Computed values

formula  symmetry  system  method  remark  result  experimental value
indium aluminum phosphide (In3AlP4)  R3m  -  GW (G0W0@r²SCAN)  -  calculated Eg 1.84 eV  In3AlP4 (alloy, P63mc): band gap 2.05 eV (nanostructure, 300 K, cathodoluminescence)
barium strontium cadmium bromide (BaSrCdBr6)  Imm2  -  DFT (PBEsol)  doubtful  directional harmonic mean hole mass ⟨1/mh*⟩⁻¹ 1.026 m₀  -
BGa2N2P  Imm2  under uniaxial strain of -1% in the [001] direction  r2SCAN meta-GGA  -  ΔE vs. the undeformed cell 0.921 meV/atom; uniaxial stress (+ tensile, − compressive) -2.455 GPa  -
lanthanum aluminum oxide (La3AlO)  Pm-3m  -  r2SCAN meta-GGA  -  theoretical density 5.967 g/cm^3; nearest-neighbor distance averaged over all atoms 2.728 Å; lattice parameter along the a axis 5.039 Å; average nearest-neighbor distance at the 12-coordinate Al site 3.563 Å  a = 5.032 Å (X-ray powder diffraction)
BaMgAu2Al2  P-3m1  -  DFT (PBEsol)  -  cell volume per atom 22.7 Å^3/atom  -
strontium lithium silicide (Sr2LiSi)  Amm2  -  HSE06 hybrid DFT  -  DOS within ~0.2 eV of EF 0.638 states/eV per atom; average band velocity magnitude at EF 3.235 10⁵ m/s  -
In5Sb3Te3  Pmm2  -  r2SCAN meta-GGA  -  cell volume per atom 36.7 Å^3/atom  -
ScInN2  P3m1  -4.5% uniaxial strain along [1-100]  rSCAN  -  calculated Eg 1.63 eV  -
Na2SbScTe4  P2/m  -  DFT (PBEsol)  doubtful  static εr 27.6  -
calcium magnesium telluride (CaMg2Te3)  Immm  -  DFT (PBEsol)  -  bulk modulus K 46 GPa  -
CHf2N3Zr2  Pmmm  -  DFT (PBEsol)  -  elastic-constant Debye temperature TD 596.4 K  -
Sn4SiGe5  R3m  -  DFT (PBEsol)  -  cell volume per atom 27.1 Å^3/atom  -
Cl6LiRb2Sb  Fm-3m  with the lattice vectors of Rb2LiAlCl6  GW (G0W0@r²SCAN)  -  calculated smallest direct gap 5.269 eV  -
CdHg3S2SeTe  Cm  -  vdW-DF3-opt1  -  CdHg3Se3Te–CdHg3S3Te mixing energy (R3m endmembers as reference) 1.922 meV/atom  -
barium silicide (BaSi2)  P6/mmm  -  HSE06 hybrid DFT  -  calculated Eg 0.00 eV  BaSi2 (phase not stated): band gap 1.3 eV (indirect, approximate)
intermetallic Ag4RhCu  I422  with the lattice vectors of Mg4RhCu  r2SCAN meta-GGA  -  DOS within ~0.2 eV of EF 0.392 states/eV per atom  -
zinc blende SeZn  F-43m  under uniaxial strain of +3% in the [001] direction, other dimensions fixed  DFT (PBEsol)  without LO-TO splitting  top zone-centre optical mode 199 cm-1  unstrained SeZn (zinc blende, F-43m): highest zone-centre phonon 205 cm⁻¹ (powder, 300 K, Raman scattering)
Hf2Zr2P  P-3m1  -  HSE06 hybrid DFT  -  bulk modulus K 108 GPa  -
BiBrCaS2  C2/m  ε_biax = +3% in the (010) plane  r2SCAN meta-GGA  -  lattice parameter along the a axis 13.83 Å; lattice parameter b 4.013 Å; c lattice constant 10.43 Å; theoretical density 4.510 g/cm^3; nearest-neighbor distance averaged over all atoms 2.718 Å; shortest Br–neighbor distance in the first coordination shell 2.863 Å  -
AsNb2P  Pc  +3.6% shear deformation between [100] and [010]  r2SCAN meta-GGA  -  nearest-neighbor distance averaged over all atoms 2.565 Å; shortest Nb–neighbor distance in the first coordination shell 2.549 Å; d_max from Nb to its first coordination shell 2.615 Å  -
Sc2Se2Te  Immm  -  r²SCAN+rVV10  -  directional harmonic mean hole mass ⟨1/mh*⟩⁻¹ 0.254 m₀  -
Mg3ZrIr4  P4/mmm  -  BEEF-vdW  -  DOS within ~0.2 eV of EF 0.364 states/eV per atom  -
SSe2TeZr2  Pm  -  rVV10  -  lowest optical phonon frequency at Γ (imaginary shown as negative) 55.82 cm-1  -
Cd2GeP4Sn  I-4  ε_biax = +1.2% in the (100) plane  MACE-MPA-0+D3(BJ) (machine-learned potential)  -  cell volume per atom 24.1 Å^3/atom  -